{"formula": "TiFeNiGa", "sg": "F-43m", "xc": "PBEsol", "remark": "not the ground state", "c12 [GPa]": 168.9, "c44 [GPa]": 113.0, "maximum spin magnetic moment on a single atom [Bohr magnetons]": 0.646, "Hill-averaged Poisson ratio": 0.343, "polycrystalline longitudinal elastic wave velocity v_l [km/s]": 5.888, "polycrystalline transverse sound velocity [km/s]": 2.879}
{"formula": "MnCo2Si", "sg": "Fm-3m", "case": "cell parameters taken from MnRh2Si", "xc": "r2SCAN", "c12 [GPa]": 37.19, "c44 [GPa]": 67.41, "maximum spin magnetic moment on a single atom [Bohr magnetons]": 3.489, "Hill-averaged Poisson ratio": 0.169, "polycrystalline longitudinal elastic wave velocity v_l [km/s]": 4.870, "polycrystalline transverse sound velocity [km/s]": 3.073, "expt.": "unstrained MnCo2Si (Heusler, Fm-3m): ordered moment = 3.57 μB (for Mn)"}
{"formula": "TiTaFeRh", "sg": "F-43m", "xc": "PBEsol", "c12 [GPa]": 192.8, "c44 [GPa]": 64.41, "maximum spin magnetic moment on a single atom [Bohr magnetons]": 1.301, "Hill-averaged Poisson ratio": 0.392, "polycrystalline longitudinal elastic wave velocity v_l [km/s]": 5.011, "polycrystalline transverse sound velocity [km/s]": 2.108}
{"formula": "MnCu3", "sg": "Pm-3m", "xc": "r2SCAN", "remark": "not the ground state", "c12 [GPa]": 118.0, "c44 [GPa]": 79.73, "maximum spin magnetic moment on a single atom [Bohr magnetons]": 4.006, "Hill-averaged Poisson ratio": 0.344, "polycrystalline longitudinal elastic wave velocity v_l [km/s]": 4.846, "polycrystalline transverse sound velocity [km/s]": 2.366}
{"formula": "MgAgAs-type ErNiSb", "xc": "r2SCAN", "c12 [GPa]": 45.55, "c44 [GPa]": 53.72, "maximum spin magnetic moment on a single atom [Bohr magnetons]": 2.946, "Hill-averaged Poisson ratio": 0.237, "polycrystalline longitudinal elastic wave velocity v_l [km/s]": 4.419, "polycrystalline transverse sound velocity [km/s]": 2.594}
{"formula": "MnFe5Cd4", "sg": "P4/mmm", "xc": "PBEsol", "remark": "doubtful", "c12 [GPa]": 50.60, "c13 [GPa]": 94.35, "c33 [GPa]": 181.7, "c44 [GPa]": 83.02, "Hill-averaged Poisson ratio": 0.296, "polycrystalline longitudinal elastic wave velocity v_l [km/s]": 4.917}
{"formula": "Co3Si", "sg": "Pm-3m", "xc": "PBEsol", "c12 [GPa]": 206.0, "c44 [GPa]": 182.4, "maximum spin magnetic moment on a single atom [Bohr magnetons]": 0.371, "Hill-averaged Poisson ratio": 0.281}
{"formula": "KFeO3", "sg": "Pm-3m", "xc": "PBEsol", "remark": "doubtful", "c12 [GPa]": 63.86}
{"formula": "MgMnCoPt", "sg": "F-43m", "xc": "PBEsol", "c12 [GPa]": 135.0, "c44 [GPa]": 107.9, "maximum spin magnetic moment on a single atom [Bohr magnetons]": 3.127, "Hill-averaged Poisson ratio": 0.309, "polycrystalline longitudinal elastic wave velocity v_l [km/s]": 4.925, "polycrystalline transverse sound velocity [km/s]": 2.590}
{"formula": "quaternary Heusler CrFeCoGe", "sg": "F-43m", "xc": "PBEsol", "c12 [GPa]": 228.4, "c44 [GPa]": 138.9, "maximum spin magnetic moment on a single atom [Bohr magnetons]": 1.659, "Hill-averaged Poisson ratio": 0.375}
{"formula": "SrNiO2", "sg": "P4/mmm", "xc": "PBEsol", "c12 [GPa]": 137.4, "c13 [GPa]": 63.37, "c33 [GPa]": 179.6, "c44 [GPa]": 65.06, "maximum spin magnetic moment on a single atom [Bohr magnetons]": 0.444, "Hill-averaged Poisson ratio": 0.264}
{"formula": "MnCoIn", "sg": "I4mm", "xc": "PBEsol", "c12 [GPa]": 104.5, "c13 [GPa]": 103.4, "c33 [GPa]": 169.7, "c44 [GPa]": 86.29, "maximum spin magnetic moment on a single atom [Bohr magnetons]": 3.335, "orbital contribution to the magnetic moment of the most magnetic element [Bohr magnetons]": 0.016}
{"formula": "Ni3Fe", "sg": "I4/mmm", "xc": "PBEsol", "c12 [GPa]": 184.5, "c13 [GPa]": 179.6, "c33 [GPa]": 313.6, "c44 [GPa]": 148.4, "maximum spin magnetic moment on a single atom [Bohr magnetons]": 2.783, "Hill-averaged Poisson ratio": 0.293, "expt.": "Ni3Fe (Pm-3m): ordered moment = 2.97 μB (for Fe, neutron diffraction)"}
{"formula": "NpTe", "sg": "Pm-3m", "xc": "PBEsol+D3(BJ)", "c12 [GPa]": 63.93, "c44 [GPa]": 67.29, "maximum spin magnetic moment on a single atom [Bohr magnetons]": 3.973, "Hill-averaged Poisson ratio": 0.250, "polycrystalline longitudinal elastic wave velocity v_l [km/s]": 3.548, "polycrystalline transverse sound velocity [km/s]": 2.050}
{"formula": "Mn2GaAl", "sg": "P4/mmm", "xc": "PBEsol", "c12 [GPa]": 166.1, "c13 [GPa]": 148.8, "c33 [GPa]": 232.8, "c44 [GPa]": 97.43, "maximum spin magnetic moment on a single atom [Bohr magnetons]": 1.840, "Hill-averaged Poisson ratio": 0.367}
{"formula": "TiFe2In", "sg": "P4/mmm", "xc": "PBEsol", "c12 [GPa]": 114.0, "c13 [GPa]": 126.5, "c33 [GPa]": 281.6, "c44 [GPa]": 97.70, "maximum spin magnetic moment on a single atom [Bohr magnetons]": 0.507, "Hill-averaged Poisson ratio": 0.281}
{"formula": "L12 Fe3Ga", "sg": "Pm-3m", "xc": "PBEsol", "c12 [GPa]": 174.0, "c44 [GPa]": 134.7, "maximum spin magnetic moment on a single atom [Bohr magnetons]": 2.309, "Hill-averaged Poisson ratio": 0.341, "expt.": "Fe3Ga (Fm-3m): ordered moment = 1.7 μB (for Fe)"}
{"formula": "MnAl2", "sg": "P4/mmm", "case": "cell parameters taken from MnGa2", "xc": "r2SCAN", "c12 [GPa]": -18.32, "c13 [GPa]": 27.20, "c44 [GPa]": 66.16, "maximum spin magnetic moment on a single atom [Bohr magnetons]": 2.248, "Hill-averaged Poisson ratio": 0.184, "polycrystalline longitudinal elastic wave velocity v_l [km/s]": 7.051}
{"formula": "CsCl-type FeRh", "xc": "LDA", "c12 [GPa]": 191.0, "c44 [GPa]": 121.0, "maximum spin magnetic moment on a single atom [Bohr magnetons]": 2.933, "Hill-averaged Poisson ratio": 0.340, "polycrystalline longitudinal elastic wave velocity v_l [km/s]": 5.555, "polycrystalline transverse sound velocity [km/s]": 2.733, "expt.": "ordered moment = 3.3 μB (for Fe, in the antiferromagnetic phase, by neutron diffraction)"}
{"formula": "MgCrRh2", "sg": "P4/mmm", "xc": "r2SCAN", "c12 [GPa]": 121.3, "c13 [GPa]": 122.4, "c33 [GPa]": 197.0, "c44 [GPa]": 99.00, "maximum spin magnetic moment on a single atom [Bohr magnetons]": 2.628, "Hill-averaged Poisson ratio": 0.292}
{"formula": "CdMnAu2", "sg": "Fm-3m", "xc": "r2SCAN", "c12 [GPa]": 109.7, "c44 [GPa]": 56.75, "maximum spin magnetic moment on a single atom [Bohr magnetons]": 4.252, "Hill-averaged Poisson ratio": 0.403}
{"formula": "TiCoPtAl", "sg": "F-43m", "xc": "r2SCAN+rVV10", "c12 [GPa]": 157.1, "c44 [GPa]": 131.4, "maximum spin magnetic moment on a single atom [Bohr magnetons]": 1.683, "Hill-averaged Poisson ratio": 0.294, "polycrystalline longitudinal elastic wave velocity v_l [km/s]": 5.678, "polycrystalline transverse sound velocity [km/s]": 3.068}
{"formula": "HfZrOsCo", "sg": "F-43m", "xc": "r2SCAN", "c12 [GPa]": 124.2, "c44 [GPa]": 85.57, "maximum spin magnetic moment on a single atom [Bohr magnetons]": 1.507, "Hill-averaged Poisson ratio": 0.296, "polycrystalline longitudinal elastic wave velocity v_l [km/s]": 4.828, "polycrystalline transverse sound velocity [km/s]": 2.600}
{"formula": "WFe2Ni", "sg": "P4/mmm", "xc": "r2SCAN", "c12 [GPa]": 263.6, "c13 [GPa]": 176.2, "c33 [GPa]": 286.5, "c44 [GPa]": 179.6, "maximum spin magnetic moment on a single atom [Bohr magnetons]": 1.726, "orbital contribution to the magnetic moment of the most magnetic element [Bohr magnetons]": 0.042}